PET-OMAD-S (machine-learned potential) predicts that Y$_2$SnSe$_4$ (C2/m, No. 12) has a volume of 28.7 Å^3/atom.

DFT (r2SCAN) gives CaZn2In (P4/mmm) (on the lattice of CaAu2In) a N(E) within ~0.2 eV of E$_F$ of 0.490 states/eV per atom, an average Fermi velocity of 8.343 10⁵ m/s, a ħω_p (directional average) of 7.686 eV, a Drude plasma frequency for light polarized in the basal plane of 7.322 eV, a c-axis unscreened plasma energy of 8.365 eV and a direction-averaged ρλ of 8.632 10⁻¹⁶ Ω m².

rVV10 predicts that YInSe$_2$ (R3m, No. 160) has a computed VBM–CBM gap of 0.60 eV.

r2SCAN+D3(BJ) predicts that ordered In$_{0.5}$Ga$_{0.5}$Se (P3m1, No. 156) (at p = 1 GPa) (remark: without LO-TO splitting) has an ω$_{max}$(Γ) of 275 1/cm.

DFT (PBEsol) gives ZrHf$_2$Mo (P4/mmm, No. 123) a N(E) within ~0.2 eV of E$_F$ of 1.470 states/eV per atom, an average Fermi velocity of 3.567 10⁵ m/s, a Hill shear modulus of 37.81 GPa, an E$_{VRH}$ of 102.8 GPa, a single-crystal elastic constant C11 of 203.3 GPa and a single-crystal elastic constant C12 of 87.76 GPa.

rVV10 gives Nb$_2$S$_3$O (Pm, No. 6) (remark: doubtful: the cell and its end members may not have kept one structure) a mixing energy relative to NbO$_2$ and NbS$_2$ in the R3m structure of 7.533 meV/atom.

In experiments on Si (Ia-3) at ambient pressure, the volume is 18.26 Å³/atom (diffraction). hybrid DFT (HSE06) predicts that Si (Ia-3) (at 1.5 GPa) has a volume of 17.8 Å^3/atom.

hybrid DFT (HSE06) predicts that Hf$_2$BiN (P6$_3$/mmc, No. 194) has a volume of 17.5 Å^3/atom.

DFT (PBEsol) gives CaZn5P4 (P-3m1) a volume of 17.4 Å^3/atom.

DFT (PBEsol) predicts that Zr$_2$NiGe (P2$_1$/m, No. 11) has a volume of 17.4 Å^3/atom.

hybrid DFT (HSE06) predicts that ordered Ba$_{0.5}$Sr$_{0.5}$SeO$_4$ (R-3, No. 148) has an elastic-constant Debye temperature T$_D$ of 264.6 K.

BEEF-vdW gives Ti$_4$C$_3$N (Pm-3m, No. 221) a ν$_H$ of 0.197, an aggregate compressional wave velocity V$_P$ of 10.18 km s⁻¹, an isotropic aggregate V$_S$ of 6.251 km s⁻¹ and an elastic-constant Debye temperature T$_D$ of 952.4 K.